Computed values

ordered CsSbS0.5TeSe0.5 in P1
functional: AM05
mean atomic volume: 43.7 Å³/atom

Rb2HfF6 in P-3m1
functional: PET-MAD-S 1.6 (machine-learned potential)
mean atomic volume: 17.0 Å³/atom
experiment: volume = 17.43 Å³/atom (diffraction)

BiHBr2 in P6_3/mmc
functional: r2SCAN+rVV10
mean atomic volume: 23.6 Å³/atom

MgAg2SnSe4 in I-42m, +0.5% biaxial strain in the (100) plane
functional: rMS-RPBEl
mean atomic volume: 28.2 Å³/atom

ordered Mg0.2Hg0.8S0.8Se0.2 in R3m, -1.6% biaxial strain in the (0001) plane
functional: GGA-PBEsol
mean atomic volume: 25.0 Å³/atom

ordered Hg0.5Cd0.5Se0.75Te0.25 in P-4m2
functional: r²SCAN
mean atomic volume: 30.6 Å³/atom

Mg6SO3Se2 in P1, +2% biaxial strain in the (100) plane
functional: GGA-PBEsol
mean atomic volume: 17.6 Å³/atom

RuZnGaAl in F-43m
functional: LDA
mean atomic volume: 13.4 Å³/atom

HgCd2STe2 in C2
functional: r²SCAN
mean atomic volume: 28.5 Å³/atom

SrCaMgPSb in Cmc2_1
functional: LDA
mean atomic volume: 26.9 Å³/atom

V2MoFe in Fm-3m
functional: LDA
mean atomic volume: 12.3 Å³/atom

Cd2ZnSeSTe in C2
functional: HSE
mean atomic volume: 27.7 Å³/atom

ordered Ba0.25Sr0.75Al2 in P3m1
functional: PET-OMat-S (machine-learned potential)
mean atomic volume: 24.5 Å³/atom

TaNi2Al in Fm-3m
functional: BEEF-vdW
mean atomic volume: 13.5 Å³/atom

Ag3In in P6_3/mmc
functional: r2SCAN+rVV10
mean atomic volume: 18.0 Å³/atom
experiment: Ag3In (Pm-3m): volume = 17.79 Å³/atom (diffraction)

CsKS in P4/nmm
functional: AM05
mean atomic volume: 35.9 Å³/atom